First-principles data

When Sr3Al3N5 (P-1) is calculated with PBEsol ΔSCF, scaled to measurement, the estimated energy of the first Ce³⁺ 4f–5d absorption band is 2.33 eV.
We ran r2SCAN+U ΔSCF, scaled to measurement on La₂SiO₄Se (No. 57) and found that its estimated energy of the first Ce³⁺ 4f–5d absorption band is 3.55 eV.